* zeta-niobia, +2% uniaxial strain along [010]: GLLB-SC conduction-band effective mass 1.52 m_e [experiment: unstrained Nb2O5 (phase not stated): electron mass 3 m_e (density-of-states)]
* AuAg in Fd-3m, cubic: EAM (force field) relative energy vs. R-3m ordering 1.109 meV/atom
* Si5C4Ge in R3m, rhombohedral: rev-vdW-DF2 E_form -0.03 eV/atom
* ZrSSe in P3m1, trigonal: r2SCAN (remark: doubtful: it includes the strain energy of another functional's geometry) E_form -1.69 eV/atom
* InAuO in Pma2, orthorhombic: rev-vdW-DF2 density of states within about 0.4 eV of the Fermi energy 0.167 states/eV per atom
* w-boron nitride, +2.4% biaxial strain in the (0001) plane: r2SCAN volume per atom 6.2 A^3/atom [experiment: unstrained BN (F-43m): volume 5.91 Å³/atom (diffraction)]
* AlBNAs in P3m1, trigonal: r2SCAN+rVV10 (remark: doubtful: it includes the strain energy of another functional's geometry) E_form -0.35 eV/atom
* Ag2Hf2O5 in P4/mmm, tetragonal: revTPSS calculated band gap E_g 0.00 eV
* CrFe2Al in Fm-3m, cubic: SCAN net spin moment 0.25 μ_B/atom [experiment: saturation moment per atom 0.3952 μB (2 K, SQUID)]
* HfTi3O8 in P2/c, P2/c order with 50% unlike pairs: PBE (remark: doubtful: it includes the strain energy of another functional's geometry) E_form -3.16 eV/atom
* SrV2P4O14 in P-1, triclinic, +1.5% uniaxial strain along [010]: HSE06 highest spin moment of any atom 1.864 Bohr magnetons
* Li8PbO6 (octalithium plumbate) in R-3, rhombohedral, +1.6% uniaxial strain along [0001]: r2SCAN conduction-band effective mass 0.69 m_e
* In2Ga3P4As in Imm2, +1.6% biaxial strain in the (010) plane, other dimensions held: PET-OMat-S+D3(BJ) (machine-learned potential) strain energy 6.098 meV/atom, direction-averaged in-plane stress σ_ip (positive for tension) 2.573 GPa
* FeS (iron monosulfide) in P63/mmc, hexagonal: PBE (remark: doubtful) highest spin moment of any atom 0.192 Bohr magnetons [experiment: FeS (hexagonal): ordered moment 4 μB (for Fe, neutron diffraction)]
* AuScBr4 in C2/m: PBE (remark: doubtful: it includes the strain energy of another functional's geometry) E_form -1.18 eV/atom
* GeSi2N4 in Cc, +1% biaxial strain in the (010) plane, other dimensions held: HSE06@PBE calculated band gap E_g 4.37 eV